Simulation summary

[DFT-PBEsol] tetragonal Fe5Co4Pt (space group P4/mmm, no. 123): E_form = -0.04 eV/atom
[CHGNet 0.3.0 (machine-learned potential)] 4H-BaSrMn2O6, (0001) in-plane biaxial strain of +1% (remark: not the ground state): V/N = 13.1 Å³ per atom
[Tersoff (force field)] rhombohedral Ge9Si (space group R3m, no. 160): V/N = 22.3 Å³ per atom
[DFT-r2SCAN] In2TeS (space group Ima2), at 4 GPa: V/N = 26.4 Å³ per atom
[DFT-HSE06] hexagonal HfCrN2 (space group P-6m2, no. 187): calculated band gap = 0.00 eV
[PBE0@PBE] molybdenum disulfide, ultrathin sheet, uniaxial strain εxx = +0.5%, x ∥ shortest lattice vector: electron affinity (EA) = 3.66 eV
[PBE+D3(BJ)] trigonal WSSe (space group P-3m1, no. 164), +1.2% axial strain in the [1-100] direction: energy relative to the unstrained structure = 1.659 meV per atom, stress along the uniaxial loading direction (positive for tension) = 2.516 GPa
[MACE-MPA-0 (machine-learned potential)] trigonal Ti2SnCN2 (space group P3m1, no. 156): modulus of rigidity (Hill average) = 77.62 GPa, Young's modulus E in the Hill approximation = 206.0 GPa, C11 = 373.1 GPa, C12 = 163.7 GPa, C13 = 110.4 GPa, C33 = 296.4 GPa
[SevenNet-0 (machine-learned potential)] orthorhombic Hf3SiO8 (space group Cmmm, no. 65), Pmmm ordering: E_form = -3.25 eV/atom
[PET-OMat-S (machine-learned potential)] marcasite iron ditelluride: V/N = 21.3 Å³ per atom; vs lab value: volume 21.44 Å³/atom (diffraction)
[MACE-MPA-0 (machine-learned potential)] NiAs-type molybdenum mononitride (space group P6_3/mmc, no. 194), +3% axial strain in the [11-20] direction: V/N = 10.1 Å³ per atom; vs lab value: unstrained MoN (P63mc): volume 10.01 Å³/atom (diffraction)
[DFT-PBE] monoclinic LiAgH2O2 (space group Pm, no. 6): calculated band gap = 0.00 eV